DFT results

[HISS] As2 Si2 Ta1 Ti1 [P4mm], using the TaVSi₂As₂ cell parameters: calculated energy band gap = 0.00 eV
[HSE06 hybrid DFT] Ta2Ti5 [I4/mmm]: calculated energy band gap = 0.00 eV
[DD-r²SCANH] zircon-type LuVO4 [I41/amd]: calculated energy band gap = 5.43 eV; vs measured: band gap = 3.8 eV (single crystal)
[evGW0@r²SCAN] ordered Hf₀.₅Ti₀.₅SiO₄ [I4̄m2]: calculated energy band gap = 5.23 eV
[rMS-RPBEl] Mo1 N3 Sc1 [Ama2]: calculated energy band gap = 0.86 eV
[PBEsol+SOC] BaLaCd2Sn2 [P-3m1], on the lattice of BaLaAu2Sn2: calculated energy band gap = 0.00 eV
[HSE03] CsIn5Bi2 [P3m1]: calculated energy band gap = 0.00 eV
[DFT (PBEsol)] VMoF6 [R-3], +1.5% uniaxial strain along [11-20]: calculated energy band gap = 0.00 eV
[HISS+SOC] Ga4NP2Sb [R3m]: calculated energy band gap = 0.00 eV
[HSE06 hybrid DFT] ordered BaS₀.₅Te₀.₅ [R3m]: calculated energy band gap = 2.46 eV
[r²SCAN+SOC] Au1 Nb1 [Pmma], using the NbPt cell parameters: calculated energy band gap = 0.00 eV
[sX-LDA] ordered Ga₀.₂₅Al₀.₇₅N [P4̄m2]: calculated energy band gap = 4.21 eV; vs measured: Ga0.25Al0.75N (alloy, P63mc): band gap = 5.2 eV (film, doped, 295 K, photoluminescence)